Simulation summary

1. Mg3ZnFe4P16O48 (P2): r2SCAN+U volume per atom 12.0 Å^3/atom
2. TlSr₂₀Au₇O₃₂ (I4̄2m, tetragonal): r2SCANh volume per atom 15.1 Å^3/atom
3. Pt₂Se₃ (C2/m, monoclinic): DFT-r2SCAN volume per atom 22.3 Å^3/atom
4. TaNiP₂ (Pnma, orthorhombic): DFT-r2SCAN volume per atom 13.6 Å^3/atom
5. Ag₈Al₇WO₁₆ (P3̄m1, trigonal): DFT-r2SCAN volume per atom 11.4 Å^3/atom
6. Sr₆ZrO₈ (Fm3̄m, cubic): DFT-r2SCAN volume per atom 17.4 Å^3/atom
7. Ba₆Bi₃O₂ (I4/mmm, tetragonal): r2SCAN+rVV10 volume per atom 36.3 Å^3/atom
8. ZnScCrS4 (Imma): DFT-r2SCAN volume per atom 19.2 Å^3/atom
9. Dy₂InTe (Cmcm, orthorhombic): r2SCAN+rVV10 volume per atom 27.9 Å^3/atom
10. Cu4ZrTe4 (I-42m): r2SCANh volume per atom 25.0 Å^3/atom
11. Zr₂Co (I4/mcm, tetragonal): DFT-r2SCAN volume per atom 18.6 Å^3/atom; vs lab value: volume = 18.62 Å³/atom (diffraction)
12. Mg₇CrO₂(O₂)₇ (P1, triclinic): DFT-r2SCAN volume per atom 9.4 Å^3/atom
13. TbRhSb (Pnma, orthorhombic): DFT-r2SCAN volume per atom 21.2 Å^3/atom
14. CaLa12Ni6 (Im-3): DFT-r2SCAN volume per atom 29.6 Å^3/atom
15. ThSnN (P4/nmm, tetragonal): DFT-r2SCAN volume per atom 23.2 Å^3/atom
16. SrSn₂ (P3̄m1, trigonal): r2SCAN+rVV10 volume per atom 32.5 Å^3/atom